Formula, Symmetry, Functional, Remark, Formation energy [eV/atom], experimental value
PbSiGe2, R3m, r2SCAN+rVV10, doubtful: it includes the strain energy of another functional's geometry, 0.26, -
beta-FeB, Pnma, vdW-DF-cx, doubtful: it includes the strain energy of another functional's geometry, -0.14, formation enthalpy = -71.2 kJ/mol (orthorhombic)
ordered PbZr0.5Ti0.5O3, P4/mmm, WC, doubtful: it includes the strain energy of another functional's geometry, -2.58, -
VTe4, C2/c, rev-vdW-DF2, -, -0.12, -
Pb4SSe3, Pmm2, vdW-DF-cx, doubtful, -0.66, -
ScInGa2O6, R3, r²SCAN, doubtful: it includes the strain energy of another functional's geometry, -2.43, -
InScAl4N6, Cm, PBE, doubtful: it includes the strain energy of another functional's geometry, -1.16, -
AgH2OCl, Cmcm, SCAN, doubtful: it includes the strain energy of another functional's geometry, -0.82, -
TiMg, P-6m2, PBEsol, -, 0.23, -
AlNb3, R-3m, MACE-MPA-0 (machine-learned potential), -, -0.15, "AlNb3 (Pm-3n): formation enthalpy = -77 kJ/mol (powder, 298 K, Knudsen effusion vapour pressure)"
ordered SnGe0.5Si1.5N4, C2, PBEsol+D3, doubtful: it includes the strain energy of another functional's geometry, -0.66, -
Pb2HfTaO6, Fm-3m, MACE-MPA-0 (machine-learned potential), -, -2.47, -
NaCl-type NaBr, -, AM05, -, -1.59, "formation enthalpy = -361.4 kJ/mol (B1, 298 K)"
KLaZr2O6, Pmm2, LDA, -, -3.60, -
Au3Cu5In8, P-3m1, PBEsol, -, -0.09, -
L12 LuPt3, Pm-3m, PET-OMat-S (machine-learned potential), -, -1.09, -